Formula; Space group; Method; Density [g/cm³]; Mean distance to the nearest neighbour [Å]; Lattice constant a [Å]; Lattice constant b [Å]; Lattice constant c [Å]; Mean distance from the Se site to its 3 nearest neighbours [Å]; measured
orthorhombic SnSe; Pnma; rVV10; 5.703; 2.816; 11.86; 4.249; 4.568; 2.838; density = 6.179 g/cm³ (orthorhombic, 300 K), a = 11.501, b = 4.153, c = 4.445 Å (orthorhombic Pnma layered, 295 K, earlier experimental crystal structure, on the paper's own axes)